DFT (r2SCAN) run on C15 NbCo₂ (Fd3̄m, cubic), Ga substituting for Co (Ga_{Co}), 1 in 16 finished: density of states within about 0.4 eV of the Fermi level = 1.362 states/eV per atom
SevenNet-l3i5 (machine-learned potential) run on Ca₃InN₃ (calcium indium nitride) (Cmcm, orthorhombic), (001) surface, 10.0 Å film finished: surface energy = 0.52 J/m2
SevenNet-0 (machine-learned potential) run on Mo₂CoNi intermetallic (I4/mmm, tetragonal) (remark: without LO-TO splitting) finished: highest zone-center phonon frequency = 217 cm-1
r2SCAN+SOC run on HfCuSiAs (P4/nmm) finished: density of states within about 0.2 eV of the Fermi level = 0.160 states/eV per atom
B1WC run on silver aluminum selenide (AgAlSe₂) (P4̄m2, tetragonal) finished: volume = 23.9 Å³/atom; vs lab value: AgAlSe2 (I-42d): volume 23.83 Å³/atom (diffraction)
hybrid DFT (HSE06) run on Li5AlS4 (P21/m), Ge substituting for Al, 1 in 4 (remark: doubtful: it includes the strain energy of another functional's geometry) finished: substitution energy = 3.55 eV
hybrid DFT (HSE06) run on Rb₂YScS₄ (rubidium yttrium scandium sulfide) (P3̄m1, trigonal) finished: lattice constant a = 3.956 Å, lattice constant c = 15.23 Å, density = 3.483 g/cm³, mean distance to the nearest neighbour = 2.845 Å, shortest distance between two atoms = 2.652 Å
SCAN+rVV10 run on BeZn₃S₄ (beryllium zinc sulfide) (P4̄3m, cubic) finished: hole mass (harmonic mean over directions) = 0.473 m_e
DFT (r2SCAN) run on Heusler ErAg₂In, (110) surface, 4.9 Å film finished: net magnetic moment = 0.68 μB/atom
DFT (r2SCAN) run on TiV₂Si₆ (titanium vanadium silicide) (C222, orthorhombic), (001) surface, 12.8 Å film finished: density of states within about 0.2 eV of the Fermi level = 0.549 states/eV per atom
OFR2 run on HfNi₂As₂ (hafnium nickel arsenide) (P3̄m1, trigonal), neutral Hf monovacancy (V_{Hf}), 30-atom cell finished: density of states within about 0.4 eV of the Fermi level = 0.623 states/eV per atom
PBEsol+DMFT run on BaNiSi₂ (barium nickel silicide) (P2₁/m, monoclinic) finished: calculated band gap = 0.00 eV